Computed values

We ran MACE-MPA-0 (machine-learned potential) on monoclinic TaNbO₅ (Pm) (+2% strain applied along the [001] axis) and found that its volume is 14.4 Å³/atom.
We ran rev-vdW-DF2 on BiFeO3 (P4mm) (+3% biaxial strain in the (001) plane) and found that its largest spin moment on one atom is 3.677 μB, its energy relative to the unstrained cell is 13.10 meV/atom and its mean in-plane stress, positive in tension is 5.129 GPa. In experiments on BiFeO3 (R3c), the ordered moment is 3.9 μB (for Fe, give or take 0.2, including the spin that spreads onto neighbouring oxygen, at 5 K, by inelastic neutron scattering, on a single crystal).
When fcc Fe (Fm-3m) is calculated with r2SCAN meta-GGA (remark: not the ground state), the net magnetic moment is 2.65 μB/atom. In the lab, Fe (fcc, Fm-3m) shows a saturation moment per atom of 2.5 μB (film, metastable fcc, epitaxial, high-spin, lattice constant 3.65 A).
When B1 AlAs is calculated with DFT (PBEsol), the density of states within about 0.2 eV of the Fermi level is 0.400 states/eV per atom, the mean Fermi velocity is 7.562 10⁵ m/s and the energy relative to the zinc blende structure is 205.4 meV/atom.
We ran SevenNet-l3i5 (machine-learned potential) on orthorhombic MgCdZn₂S₄ (Amm2) (remark: without LO-TO splitting) and found that its highest zone-center phonon frequency is 344 cm-1.
When rhombohedral BaBeTe₂ (R-3m) is calculated with revPBE (remark: doubtful), the lowest optical phonon at the zone centre (negative if imaginary) is 77.89 cm⁻¹.
We ran DFT (PBEsol) on monoclinic TiWCN (Cm) (keeping the TiNbCN lattice) and found that its mean distance to the nearest neighbour is 2.116 Å and its mean distance from the W site to its 6 nearest neighbours is 2.175 Å.
We ran SevenNet-0 (machine-learned potential) on rhombohedral NaH₆SO₆F (R3) and found that its elastic constant C44 is 15.16 GPa.
We ran DFT (PBEsol) on Sr2TiSnO6 (Fm-3m) (+2% biaxial strain in the (001) plane, other dimensions held) and found that its mean distance to the nearest neighbour is 2.147 Å, its shortest distance from Ti to its first shell of neighbours is 1.939 Å and its longest distance from Ti to its first shell of neighbours is 1.982 Å.
When orthorhombic Al₄PSb₃ (Pmm2) (biaxially strained by +1% in the (001) plane) is calculated with revPBE+D3, the mean electron effective mass is 0.22 m_e.
We ran r2SCAN+D3(BJ) on monoclinic Sb₂STe₂ (Cm) and found that its formation energy is -0.14 eV/atom.
When Cu (Fm-3m) is calculated with PW91, the volume is 11.7 Å³/atom. In the lab, it shows a volume of 11.81 Å³/atom (diffraction).
We ran r2SCAN meta-GGA on Cd2Hg2SeTe3 (R3m) (-0.75% biaxial strain in the (0001) plane) and found that its strain normal to the (0001) plane is 0.629 %.
When Ba2ZrTiSe6 (Pmm2) (at 3 GPa) is calculated with DFT-LDA (remark: doubtful: the k-mesh, or the interpolation on it, may be too coarse), the density of states within about 0.2 eV of the Fermi level is 0.175 states/eV per atom.
We ran LAK on rhombohedral Pd₅BiSn (R3m) and found that its density of states within about 0.2 eV of the Fermi level is 0.467 states/eV per atom.
When 1T-HfS₂ (+2% strain along [11-20], no Poisson relaxation) is calculated with PBE+D3(BJ) (remark: without LO-TO splitting), the highest zone-center phonon frequency is 327 cm-1. In experiments on unstrained HfS2 (P-3m1), the highest zone-centre phonon is 336 cm⁻¹ (single crystal, Raman scattering).